Simulation summary

When F6MoSn [C2/m, #12] is calculated with r²SCAN+U and HSE06 (remark: has imaginary modes), the ε(0) is 17.2.
We ran r2SCAN on B2O6Sr3 [R-3c, #167] and found that its ε(0) is 9.5.
We ran r²SCAN and r²SCAN+rVV10 on rock-salt BrK and found that its ε(0) is 4.6. As measured, it has a static permittivity of 4.9.
We ran r2SCAN on cubic perovskite O3SiSr and found that its ε(0) is 20.6. As measured, O3SiSr (C2/c) has a static permittivity of 7 (approximate value).
When Sr6SbP3 [P21/m] is calculated with r²SCAN and r²SCAN+rVV10, the ε(0) is 13.2.
When Ag3S8TiY3 [R-3m, #166] is calculated with r2SCAN (remark: has imaginary modes), the ε(0) is 34.2.
We ran r²SCAN and r²SCAN+rVV10 on BiCa3P [Pnma, #62] and found that its ε(0) is 19.8.
We ran r2SCAN on ClFYb [P4/nmm, #129] and found that its ε(0) is 9.5.
When CoF6Si [R-3, #148] is calculated with r²SCAN+U and HSE06, the ε(0) is 4.9.
When EuIr2P2 [P3_221, #154] is calculated with r²SCAN and PBEsol+U, the ε(0) is 49.5.
We ran r²SCAN and r²SCAN+rVV10 on Ag3S2Se2V [Cmm2, #35] and found that its ε(0) is 6.4.
When Ag3MnO8P2 [P-1, #2] is calculated with r²SCAN+U and HSE06, the ε(0) is 11.6.
We ran r2SCAN on Al10O16Zn [R3m, #160] and found that its ε(0) is 8.5.
When C4H6O6Zn [P2_1/c, #14] is calculated with r²SCAN and r²SCAN+rVV10, the ε(0) is 6.3.
We ran r2SCAN on α-O9P2Zr2 [C2/m, #12] and found that its ε(0) is 9.7.
When BS3Tl3 [P2_1/m, #11] is calculated with r2SCAN, the ε(0) is 23.8.
We ran r2SCAN on HgO4S [Pmn2_1, #31] and found that its ε(0) is 12.1.
We ran r²SCAN and r²SCAN+rVV10 on CsHoZnTe3 [Cmcm] and found that its ε(0) is 11.4.
When NaO4SiY [Pnma, #62] is calculated with r2SCAN, the ε(0) is 7.8.
We ran r²SCAN and r²SCAN+rVV10 on CdC4N2H4Cl2 [C2/m, #12] and found that its ε(0) is 4.8.
We ran r²SCAN+U and HSE06 on MnNaO4V [Pnma, #62] and found that its ε(0) is 15.9.
When CrF6Rb2 [Fm-3m, #225] is calculated with r²SCAN+U and HSE06, the ε(0) is 5.2.
When C4N4PtZn [P4_2/mcm, #132] is calculated with r2SCAN, the ε(0) is 3.4.
We ran r²SCAN and r²SCAN+rVV10 on ordered SnTe0.5S1.5 [C2/m, #12] and found that its ε(0) is 16.0.